[rigid-ion Morse (force field)] rhombohedral Mg₂SnGeO₆ (R3): cell volume per atom = 10.7 Å³/atom
[r2SCAN+SOC] tetragonal YAuZnAl₂ (I4mm): cell volume per atom = 18.9 Å³/atom
[r2SCAN] hexagonal LaRuZn (P6̄m2): cell volume per atom = 21.7 Å³/atom
[r2SCAN] trigonal Pb₂SnSTe₂ (P3m1), -0.8% biaxial strain parallel to (0001): cell volume per atom = 31.2 Å³/atom
[rMS-RPBEl] rhombohedral Au₂SnSb (R3̄m): cell volume per atom = 22.8 Å³/atom
[SOGGA11] trigonal ZrSiC₂ (P3m1), pressure: 5 GPa: cell volume per atom = 12.9 Å³/atom
[rigid-ion Morse (force field)] Sr5MgO6 (C2/m), +3% biaxial strain in the (100) plane: cell volume per atom = 16.3 Å³/atom
[PET-OMat-S (machine-learned potential)] Sm2ZnIn (P4/mmm): cell volume per atom = 26.2 Å³/atom
[r2SCAN] K2BaTa2O7 (I4/mmm): cell volume per atom = 14.7 Å³/atom
[EAM (force field)] tetragonal Ag₅Cu₃ (P4/mmm), under uniaxial strain of +1.5% in the [110] direction: cell volume per atom = 15.1 Å³/atom
[r2SCAN+D3(BJ)] tetragonal NaLiSc₂Te₄ (I4̄): cell volume per atom = 35.5 Å³/atom
[HSE06+D3(BJ)] monoclinic ordered Sn₂Se₁.₅S₁.₅ (P2/m): cell volume per atom = 23.2 Å³/atom
[PBEsol] VPd5Zn (P4/mmm): cell volume per atom = 14.8 Å³/atom
[LDA] tetragonal PdNiCuSi (I4̄m2): cell volume per atom = 11.7 Å³/atom
[HSE06] Ga5Sb3Te3 (Pmm2): cell volume per atom = 30.7 Å³/atom
[vdW-DF3-opt1] KAlSbH (R3m), -2% biaxial strain in the (0001) plane: cell volume per atom = 24.5 Å³/atom
[PBEsol] monoclinic ordered In₂S₀.₅Se₀.₅ (C2/m), -1% biaxial strain parallel to (001): cell volume per atom = 25.2 Å³/atom
[r2SCAN] SrPbSn2O6 (R3), -0.8% uniaxial strain along [0001]: cell volume per atom = 15.1 Å³/atom
[r2SCAN] monoclinic TiV₅C₄N₂ (C2): cell volume per atom = 9.0 Å³/atom
[PET-OMAD-S (machine-learned potential)] geikielite (magnesium titanate) (R3̄): cell volume per atom = 10.2 Å³/atom; vs expt.: volume = 10.25 Å³/atom (diffraction)
[rVV10] rhombohedral Na₂IrNi (R3m): cell volume per atom = 19.1 Å³/atom
[HSE06] BC8 silicon: cell volume per atom = 18.1 Å³/atom; vs expt.: volume = 18.26 Å³/atom (diffraction)
[r2SCAN] B2AsSb (R3m), +0.8% biaxial strain in the (0001) plane: cell volume per atom = 16.2 Å³/atom
[r2SCAN] tetragonal calcium carbide (P4₂/mnm): cell volume per atom = 17.2 Å³/atom; vs expt.: CaC2 (P-1): volume = 16.32 Å³/atom (diffraction)
[PBEsol] YScAl2N4 (R3m): cell volume per atom = 10.5 Å³/atom
[HSE06] monoclinic NiHf (P2₁/m): cell volume per atom = 16.1 Å³/atom
[HSE06] monoclinic Li₂LuBiTe₄ (P2/m): cell volume per atom = 28.6 Å³/atom
[Stillinger-Weber (force field)] rhombohedral CdHgSeTe (R3m), +1% biaxial strain parallel to (0001): cell volume per atom = 31.2 Å³/atom
[r2SCAN] low cristobalite (silica): cell volume per atom = 14.4 Å³/atom; vs expt.: volume = 14.27 Å³/atom (diffraction)
[PBEsol] tetragonal AgIn (P4/nmm): cell volume per atom = 20.4 Å³/atom
[PBEsol] rhombohedral sodium azide: cell volume per atom = 14.6 Å³/atom
[PET-OMat-S (machine-learned potential)] BiSbIn2S6 (Pm): cell volume per atom = 26.0 Å³/atom